First-principles data

| compound | space group | system | functional | remark | result | lab value |
|---|---|---|---|---|---|---|
| CoRu₃MoTi₃ | P4mm | - | CHGNet 0.3.0 (machine-learned potential) | - | volume 14 Å3/atom | - |
| Co₄EuP₃ | P4/mmm | - | DFT-r2SCAN | - | bulk modulus K 132 GPa | - |
| thulium oxyselenide | P3̄m1 | on the lattice of Tm2O2S | DFT-HSE06 | doubtful: the run may have ended in a false, metastable or unconverged electronic or spin state | electronic DOS in a window of about ±0.2 eV centered on the Fermi energy 0.860 states/eV per atom; degree of spin polarisation around EF -99.74 %; maximum local spin moment 1.922 Bohr magnetons | - |
| ZnZrMg | P4/nmm | - | PET-MAD-S 1.6 (machine-learned potential) | doubtful: it relaxed to a cell whose proportions differ from the given one's by over 8% | GH 32.36 GPa; Young's modulus (Voigt–Reuss–Hill average) 83.11 GPa; C11 98.10 GPa; C12 46.47 GPa; C13 52.41 GPa; C33 80.21 GPa | - |
| niobium digermanide | I4/mmm | - | r2SCAN+D3(BJ)-ATM+SOC | - | calculated energy gap 0.0 eV | NbGe2 (CrSi2 type, P6222): band gap 0 eV (metallic, no gap) |
| InLi₂Ce | Fm3̄m | - | DFT-PBEsol | - | magnetic moment 0.2 Bohr magnetons per atom | - |
| ordered GaP₀.₂₅As₀.₂₅Sb₀.₅ | Amm2 | - | DFT-PBEsol | - | θD from the mean sound velocity 294.8 K | - |
| AgCo₇ | Fmm2 | - | DFT-PBEsol | - | longest Ag bond length in the first coordination shell 2.567 Å | - |
| CuInTlCl₂Br₂ | Cmcm | - | DFT-PBEsol | - | electronic DOS in a window of about ±0.4 eV centered on the Fermi energy 0.428 states/eV per atom | - |
| C₂BrNO | P1̄ | on the lattice of C2ClNO | MGGAC | doubtful | harmonic mean of the directional hole effective masses 3.172 m₀ | - |
| ordered TiS₀.₈Se₁.₂ | C2/m | - | r2SCAN+D3(BJ) | - | calculated energy gap 0.0 eV | - |
| C₆H₂₀Cl₂N₂O₁₀ | C2/c | at 6 GPa | rVV10 | - | electron effective mass 1.50 m₀ | - |
| Na₃BrI₂ | Cm | P1 order | DFT-PBEsol | doubtful | harmonic mean of the directional hole effective masses 1.367 m₀ | - |
| InPd₂Hf | P4/mmm | -0.8% biaxial strain in the (001) plane | WC | - | calculated energy gap 0.0 eV | unstrained InPd2Hf (Heusler, Fm-3m): band gap 0 eV (a metal, no gap) |
| C2H5F6N2Sb | P21/c | - | rVV10 | - | calculated energy gap 4.5 eV | - |
| Ir₂PtCoGe₂Si₆ | Pm | -2% biaxial strain in the (001) plane | DFT-HSE06 | - | electronic DOS in a window of about ±0.4 eV centered on the Fermi energy 0.225 states/eV per atom; strain-induced change in total energy 4.587 meV per atom; half-trace of the in-plane stress tensor (compression negative) -2.343 GPa | - |
| Ag₂NiCo | P6̄m2 | - | EAM (force field) | - | C44 33.68 GPa; νH 0.363; longitudinal sound velocity vl (polycrystalline) 4.429 km/s; transverse wave speed cT in a polycrystalline solid 2.056 km/s; θD from the mean sound velocity 283.3 K | - |
| Fe₅W₄Ge | P4/mmm | - | PBEsol+DMFT | - | calculated energy gap 0.0 eV | - |
| AgSr₂O₂I | R3̄m | - | DFT-r2SCAN | - | volume 25 Å3/atom | - |
| orthorhombic-I zirconia | Pbca | - | DFT-HSE06 | - | calculated energy gap 5.4 eV | ZrO2 (phase not stated): band gap 5.8 eV |
| Mg6ZnAl | P4/mmm | - | DFT-HSE06 | - | electronic DOS in a window of about ±0.2 eV centered on the Fermi energy 0.353 states/eV per atom | - |
| titanium carbide | P6̄m2 | - | MACE-MPA-0 (machine-learned potential) | - | volume 11 Å3/atom | TiC (Fm-3m): volume 10.13 Å³/atom (diffraction) |
| ordered Sn₀.₅Si₀.₅P | I4̄2d | - | DFT-PBEsol | doubtful: the cell is unstable against strain in DFT | C11 111.9 GPa; C12 72.24 GPa; C13 40.70 GPa; C33 49.33 GPa; C44 23.71 GPa | - |
| MoHf₂Se₃Te₃ | P3m1 | - | r2SCAN+rVV10 | - | ΔHf -1.0 eV/atom | - |